Calculated properties

tetragonal NbPd6Au (P4/mmm, No. 123) by r²SCAN -> volume per atom 15.4 A^3/atom
orthorhombic BaFe2(P2O7)F2 (Pmmn, No. 59) by r2SCAN+U -> largest local moment 3.45 μB, net magnetization 0.00 T, energy gain of the FM state over the most stable alternative spin configuration -1 meV per magnetic atom
YZr3Ir2 (Pmc21) by r²SCAN -> shear modulus 33 GPa, Young's modulus E 91 GPa
monoclinic Ca2BiScO6 (P21/c, No. 14) by Boltzmann equation in r2SCAN -> relative coherence contribution to the lattice thermal conductivity at 300 K (BTE, r2SCAN) 12.48 %, κ_L,max/κ_L,min at 300 K (r2SCAN, BTE) 1.18, worst-direction phonon thermal conductivity k_ph at 300 K (Boltzmann transport, r2SCAN) 3.89 W m-1 K-1, average phonon broadening relative to mode frequency at 300 K from the BTE with the r2SCAN functional 2.58 %, direction-averaged lattice contribution to the thermal conductivity at 300 K from Boltzmann transport theory at the r2SCAN level 4.13 W m-1 K-1
orthorhombic Sr3Ag (Cmcm, No. 63) by r²SCAN -> volume per atom 43.2 A^3/atom
monoclinic NaGaW2O8 (C2/c, No. 15) by r2SCAN+U -> shear modulus 58 GPa, Young's modulus E 150 GPa
tetragonal Li2SrGeS4 (I-42m, No. 121) by r²SCAN -> total magnetic moment per atom 0.00 Bohr magnetons per atom
orthorhombic Sc3As2Se (Pmmn, No. 59) by r²SCAN -> ρ_calc 4.91 g cm⁻³, E_hull (compound itself excluded from the hull) 14 meV/atom, cohesion energy 5.10 eV atom⁻¹, D(E_F) 0.32 per eV per atom
Cd(NH2)I (Pnma) by HSE -> computed minimum direct band gap 3.56 eV
orthorhombic In2SnSe4 (Pnma, No. 62) by HSE -> computed energy band gap 1.07 eV
hexagonal CsErO2 (P63/mmc, No. 194) by full matrix elements in PBEsol, on HSE06's bands -> μ_n computed using full matrix elements 53 cm²/Vs
cubic Ba2CaTeO6 (Fm-3m, No. 225) by MPB, on r2SCAN with the gap of HSE06 -> shortest anomalous-dispersion wavelength λ_min of a waveguide 567 nm
(01-12) rhombohedral Pb9(ClO4)2F16 surface (R-3, No. 148) by r2SCAN+rVV10 -> surface energy 0.44 J/m2
trigonal In2Ga4O9 (P-3c1, No. 165) by HSE -> computed minimum direct band gap 3.85 eV
orthorhombic BaCuScS3 (Cmcm, No. 63) by HSE -> computed energy band gap 1.75 eV [observed: optical gap 2.06 eV (at an unstated temperature, by diffuse reflectance, on a powder)]
LiBaSb (P63/mmc), (10-10) surface by r²SCAN -> surface energy 0.50 J/m2
K2MnSe2 (Ibam), (130) surface by r²SCAN -> surface energy 0.27 J/m2
rhombohedral KZn2(BO3)Cl2 (R32, No. 155) by HSE06, on the structure from r2SCAN -> ion-clamped dielectric constant from the HSE06 hybrid functional 2.33
tetragonal SrMgBi2 (I4/mmm, No. 139) by r²SCAN -> formation energy from the elements -0.72 eV atom⁻¹
(001) monoclinic Cu2MgSiTe3S surface (Cm, No. 8) by r2SCAN+rVV10 (remark: may be polar) -> surface energy 0.78 J/m2
tetragonal ThTiO4 (I41/a, No. 88) by r²SCAN -> volume per atom 13.1 A^3/atom
tetragonal Li2HgBi (I4/mmm, No. 139) by r2SCAN+rVV10 -> plasma frequency for light polarized along a 7.20 eV, ħω_p,b 7.20 eV, plasma frequency along the c axis 2.12 eV, maximum plasma frequency over all directions 7.20 eV
orthorhombic Ba2YInSe5 (Cmc21, No. 36) by r2SCAN+rVV10 -> total magnetic moment per atom 0.00 Bohr magnetons per atom
BaIn4Te7 (Pc) by G0W0 from r2SCAN (with r2SCAN's spin-orbit coupling added) -> computed direct QP gap (G₀W₀+SOC) 1.93 eV, lowest direct bandgap relative to the fundamental bandgap (one-shot GW with spin-orbit interaction) 0.00 eV